First-principles data

compound, space group, case, theory, calculated E_gap [eV], lab value
Cs3RhF6, R-3, -, HSE06 hybrid DFT, 4.71, -
LiBeAs, P6₃/mmc, -, DD-RSH-CAM, 1.97, -
GaAl₃N₃As, Cm, at 8 GPa, HSE06 hybrid DFT, 0.00, -
YTiGe, P4/nmm, on the lattice of YZrGe, HSE06 hybrid DFT, 0.00, -
Y₂Sc₃N₅, C2/m, -, r2SCAN+rVV10, 0.43, -
silver tetracyanoborate, P4̄3m, +1.5% uniaxial strain along [111], RS-DDH, 8.11, -
ZrTa2Ru, P4mm, -, r2SCAN meta-GGA, 0.00, -
Sc₂AlN₃, I4/mmm, +1% biaxial strain in the (001) plane, HSE06 hybrid DFT, 1.32, -
lithium gallium disulfide, P4̄m2, -, B3LYP, 3.73, "LiGaS2 (orthorhombic Pna21): band gap = 4.15 eV (single crystal, optical absorption)"
MgCdSeS, Pc, -, HSE06 hybrid DFT, 2.61, -
BaSrBiBr, R3̄m, -, HSE06 hybrid DFT, 2.25, -
stannic sulfide, P2₁/c, -, r2SCAN-L, 1.98, "SnS2 (hexagonal, P-3m1): band gap = 2.3 eV"